Within mTASK, ordered Sc0.5In0.5N in R-3m ((0001) in-plane biaxial strain of +2.4%) is found to have a calculated minimum direct band gap of 3.118 eV.

In experiments on unstrained SiC (3C, F-43m), the smallest direct gap is 5.8 eV (X5v-X1c critical point transition, assigned with band calculation, reflectivity). Within DFT (PBEsol), 4H-carborundum (ε = +2.4% along [11-20], all other strain components zero) is found to have a calculated minimum direct band gap of 3.218 eV.

As measured, LiGaSe2 (I-42d) has a band gap of 3.4 eV (powder, optical band gap). Within HSE06 hybrid DFT, chalcopyrite lithium selenogallate is found to have a calculated minimum direct band gap of 3.163 eV, a hole effective mass (harmonic mean over directions) of 0.471 m0, an arithmetic mean of the Voigt and Reuss shear moduli of 19.77 GPa, a Hill-averaged Young's modulus of 50.80 GPa, an elastic modulus C11 of 56.89 GPa and an elastic modulus C12 of 24.65 GPa.

Within HSE06 hybrid DFT, Cu2CdSiSSe3 in Cm (+0.8% axial strain in the [100] direction) is found to have a calculated minimum direct band gap of 1.666 eV, an energy difference ΔE with respect to the unstrained lattice of 0.324 meV per atom and an axial stress under uniaxial loading (tensile positive) of 0.598 GPa.

Within HSE06 hybrid DFT, K2HfWO6 in Fm-3m is found to have a calculated minimum direct band gap of 3.392 eV.

When unstrained InS (Pnnm) is measured, the smallest direct gap is 2.45 eV (single crystal, 290 K, electroreflectance). InS (indium(II) sulfide) in Pnnm ((100) in-plane biaxial strain of -1.2%) was studied in GLLB-SC (remark: doubtful: the result may owe much to the strain of another method's geometry), where its calculated minimum direct band gap equals 2.925 eV.

ScNaTe2 in R3m was studied in HSE06 hybrid DFT, where its calculated minimum direct band gap equals 2.111 eV.

MgZnSSe in Pmm2 was studied in r2SCAN meta-GGA, where its calculated minimum direct band gap equals 2.646 eV.

Within GW (G0W0 from r²SCAN), Ca2Zn4S5Se in P3m1 is found to have a calculated minimum direct band gap of 2.769 eV.

Within DFT-LDA, Mg2AgInS4 in Cm is found to have a calculated minimum direct band gap of 0.509 eV.

MgCd2ZnSe4 in Pmm2 was studied in DFT (PBEsol), where its calculated minimum direct band gap equals 1.058 eV.

Within DD-RSH-CAM+SOC, ordered Mg0.8Zn0.2Se in R3m is found to have a calculated minimum direct band gap of 3.700 eV.